DFT results

At the GGA-PBEsol level, Ba1 O6 Sb1 Ta1 [F-43m] shows a VRH shear modulus G of 119.0 GPa, a VRH Young's modulus of 296.4 GPa, a stiffness matrix element C11 of 416.6 GPa, a stiffness matrix element C12 of 82.76 GPa and a stiffness matrix element C44 of 94.59 GPa.

At the GGA-PBE level, tantalum(V) oxide [Pmmn] (6 GPa) (remark: doubtful) shows a min. Ta–1NN distance of 1.899 angstrom.

At the r2SCAN meta-GGA level, potassium vanadium nickel oxide (K6V6NiO14) [R-3] shows a net spin moment of 0.45 Bohr magnetons per atom.

At the GGA-PBE level, Ge1 O6 Si2 [C222] shows a formation energy per atom of -2.35 eV/atom.

At the GGA-PBE level, NbN [Fm-3m] (at 5 GPa) shows an average volume per atom of 10.6 A^3/atom. Experimentally, NbN (Fm-3m) at ambient pressure has a volume of 10.50 Å³/atom (diffraction).

According to PET-OMat-S (machine-learned potential), rock-salt carborundum [Fm-3m] (+3% equibiaxial strain in (001)) has an average volume per atom of 8.7 A^3/atom. In experiments on unstrained SiC (R3m), the volume is 10.36 Å³/atom (diffraction).

At the GGA-PBE level, wurtzite indium mononitride (remark: doubtful) shows a VRH shear modulus G of 51.61 GPa, a VRH Young's modulus of 135.7 GPa, a stiffness matrix element C11 of 197.4 GPa, a stiffness matrix element C12 of 94.81 GPa, a stiffness matrix element C13 of 76.33 GPa and a stiffness matrix element C33 of 206.4 GPa. In experiments on it, the C12 is 104 GPa (298 K). In experiments on InN (P63mc), the C11 is 225 GPa (film, grazing-incidence inelastic x-ray scattering), the C13 is 108 GPa (film, grazing-incidence inelastic x-ray scattering) and the C33 is 265 GPa (film, grazing-incidence inelastic x-ray scattering).

According to rev-vdW-DF2, manganese bismuth sulfide (MnBiS3) [C2/m] has a ρ_calc of 5.525 g/cm³, a mean nearest-neighbor separation of 2.408 angstrom, an a-axis length of 6.411 angstrom, a b lattice parameter of 10.92 angstrom, a c-axis lattice parameter of 6.577 angstrom and a cell angle beta (conventional cell) of 109.9 degrees.

According to GGA-PBEsol, ordered CdS0.5Se0.5 [P3m1] has a VRH shear modulus G of 16.55 GPa, a VRH Young's modulus of 45.28 GPa, a stiffness matrix element C11 of 80.72 GPa, a stiffness matrix element C12 of 48.89 GPa and a stiffness matrix element C13 of 41.11 GPa.

According to GGA-PBEsol, Ba4 Bi2 N1 P1 [Amm2] has a formation energy per atom of -0.81 eV/atom.

According to GGA-PBE, scandium indium gallium nitride (ScInGaN3) [P3m1] has a stiffness matrix element C33 of 256.2 GPa, a stiffness matrix element C44 of 39.50 GPa, a Poisson's ratio from the Hill-averaged bulk and shear moduli of 0.326, an aggregate compressional wave velocity V_P of 6.275 km/s, a polycrystalline transverse sound velocity of 3.189 km/s and a Debye temperature (elastic) of 439.7 K.

At the GFN1-xTB (tight binding) level, ordered W0.5Mo0.5S2 [R3m] ([11-20] axis strained uniaxially by +2%) (remark: doubtful: it relaxed to a cell whose proportions differ from the given one's by over 8%) shows a calculated lowest direct band-gap energy E_dir of 1.099 eV. In experiments on unstrained W0.5Mo0.5S2 (alloy, P63/mmc), the smallest direct gap is 1.92 eV (80 K, reflectance).

According to GGA-PBEsol, ordered Sc0.8Al0.2N [R-3m] has a VRH shear modulus G of 158.9 GPa, a VRH Young's modulus of 384.1 GPa, a stiffness matrix element C11 of 440.6 GPa, a stiffness matrix element C12 of 119.7 GPa, a stiffness matrix element C13 of 98.31 GPa and a stiffness matrix element C33 of 465.6 GPa.

At the WC level, niobium zirconium oxide (NbZrO4) [P-4m2] (remark: doubtful: it includes the strain energy of another functional's geometry) shows a formation energy per atom of -2.95 eV/atom.

At the CHGNet 0.3.0 (machine-learned potential) level, hexagonal trisodium antimonide (0.5 GPa) shows an average volume per atom of 29.4 A^3/atom. As measured, Na3Sb (P63/mmc) at ambient pressure has a volume of 29.48 Å³/atom (diffraction).

At the RPBE level, hafnium bismuth antimonide (Hf6BiSb) [P-6m2] shows an average volume per atom of 22.9 A^3/atom.

At the GGA-PBEsol level, As1 Ga6 P5 [P3m1] shows an average volume per atom of 20.5 A^3/atom.

According to GGA-PBEsol, MnFe2 intermetallic [C2/m] (+1.5% equibiaxial strain in (001)) has an a-axis length of 7.831 angstrom, a b lattice parameter of 3.493 angstrom, a c-axis lattice parameter of 2.436 angstrom, a ρ_calc of 8.725 g/cm³, a mean nearest-neighbor separation of 2.432 angstrom and a min. Fe–1NN distance of 2.431 angstrom.

At the GGA-PBE level, manganese iridium iron nitride (Mn6IrFeN2) [Fm-3m] shows a net spin moment of 0.49 Bohr magnetons per atom.

At the MACE-MPA-0 (machine-learned potential) level, As2 In3 P1 [Pmm2] (biaxially strained by +2% in the (001) plane, cell otherwise fixed) shows a lowest optical-branch frequency at the BZ center (negative for an imaginary mode) of 40.30 cm-1.

According to LAK, palladium [Fm-3m] has an average volume per atom of 16.3 A^3/atom. As measured, it has a volume of 14.75 Å³/atom (diffraction).

At the revPBE level, a sheet of Ge1 S2 Se2 Ti1 (remark: doubtful) shows a density of states within about 0.2 eV of the Fermi energy of 0.173 states/eV per atom.

According to GGA-PBEsol, Fe2CoNi2 intermetallic [I4mm] ([001] axis strained uniaxially by -3.6%) has an average volume per atom of 10.6 A^3/atom.

At the r2SCAN meta-GGA level, Cd1 Mg2 S1 Se2 [Cmc21] shows an average volume per atom of 25.8 A^3/atom.